Calculated properties

At the r²SCAN+rVV10 level, B [Pnnm] shows a formation energy per atom of 0.03 eV per atom. Experimentally, B (amorphous) has a formation enthalpy of 3.8 kJ/mol (298.15 K, relative to crystalline boron).

At the r2SCAN meta-GGA level, CaLa2Te4 [I-42d] shows a formation energy per atom of -1.87 eV per atom.

According to r²SCAN+rVV10, Hg2SnSe4 [I-4] has a formation energy per atom of -0.32 eV per atom.

According to r2SCAN meta-GGA, N4NaZr3 [R-3m] has a formation energy per atom of -1.67 eV per atom.

At the r2SCAN meta-GGA level, cubic quadruple perovskite BiMn7O12 shows a formation energy per atom of -1.96 eV per atom.

According to r2SCAN meta-GGA, BrO4Sc3 [Cmcm] has a formation energy per atom of -3.53 eV per atom.

According to r2SCAN meta-GGA, F6PtZn [R-3] has a formation energy per atom of -1.96 eV per atom.

According to r2SCAN meta-GGA, B6CrTi2 [P6/mmm] has a formation energy per atom of -0.85 eV per atom.

At the r2SCAN meta-GGA level, Ca2Ga3 [Cmcm] shows a formation energy per atom of -0.56 eV per atom.

At the r²SCANh level, AgSbSe3 [C2/m] shows a formation energy per atom of -0.14 eV per atom.

According to r²SCAN+rVV10, Cu3La4Sb8 [I-42m] has a formation energy per atom of -0.89 eV per atom.

At the r2SCAN meta-GGA level, FePt6Ta [P4/mmm] shows a formation energy per atom of -0.49 eV per atom.

According to r2SCAN meta-GGA, CdCu2GeS4 [I-42m] has a formation energy per atom of -0.53 eV per atom.

According to r2SCAN meta-GGA, F4Hf [I4/mmm] (non-spin-polarized) has a formation energy per atom of -3.94 eV per atom. Measurements on F4Hf (C2/c) find a formation enthalpy of -1931.8 kJ/mol, or -4.0044 eV/atom (298 K).

At the r2SCAN meta-GGA level, GaMnV6 [P4/mmm] shows a formation energy per atom of -0.11 eV per atom.

At the r²SCANh level, Cu3PS2Se2 [Pmn21] shows a formation energy per atom of -0.32 eV per atom.

At the r2SCAN meta-GGA level, BaCu2S2 [I4/mmm] shows a formation energy per atom of -1.12 eV per atom.

At the r²SCAN+rVV10 level, AsCdP [P41212] shows a formation energy per atom of -0.12 eV per atom.

At the r²SCANh level, Bi23Ge2O40Y [P1] shows a formation energy per atom of -1.42 eV per atom.

According to r2SCAN meta-GGA, EuHfN2 [R-3m] has a formation energy per atom of -1.76 eV per atom.

At the r2SCAN meta-GGA level, Cs8Mg4CrO4(SeO4)7·24H2O [P1] shows a formation energy per atom of -1.32 eV per atom.

At the r²SCAN+rVV10 level, Bi2PbPo2S2 [R-3m] shows a formation energy per atom of -0.38 eV per atom.

At the r2SCAN meta-GGA level, NdCo2B2 [I4/mmm] shows a formation energy per atom of -0.46 eV per atom.

At the r2SCAN meta-GGA level, HMg2Pd10 [Cmm2] shows a formation energy per atom of -0.11 eV per atom.

According to r2SCAN meta-GGA, Ba2O4Ti [I4/mmm] has a formation energy per atom of -3.28 eV per atom. In the lab, Ba2O4Ti (P21/c) shows a formation enthalpy of -2243 kJ/mol.

According to r2SCAN meta-GGA, LaNi2SbSn [P4/nmm] has a formation energy per atom of -0.71 eV per atom.

At the r²SCAN+rVV10 level, Bi3Se6Tb [P21/m] shows a formation energy per atom of -0.86 eV per atom.

At the HSE06 hybrid DFT level, GaMn4O24Sb4Sr7 [P1] shows a formation energy per atom of -2.17 eV per atom.

At the DFT (PBEsol) level, Al12Fe7 [P-1] shows a formation energy per atom of -0.31 eV per atom.

At the HSE06 hybrid DFT level, Na3AgSn2O6 [C2/m] shows a formation energy per atom of -1.49 eV per atom.

According to r²SCAN+rVV10, AgInS5Zn3 [P1] has a formation energy per atom of -0.80 eV per atom.

According to r²SCAN+rVV10, ordered Bi2Te2.5Se0.5 [Cm] has a formation energy per atom of -0.29 eV per atom.